compound, symmetry, case, theory, conduction band minimum below the vacuum level [eV], measured
beta-Ga₂O₃, #12, "(100) facet, 11.9 Å thin film", DFT-PBE, 4.77, "electron affinity 4 eV (single crystal, (100) face, photoemission spectroscopy)"
orthorhombic CsPbBr₃, -, "(010) facet, 9.1 Å thin film", DFT-r2SCAN, 2.52, -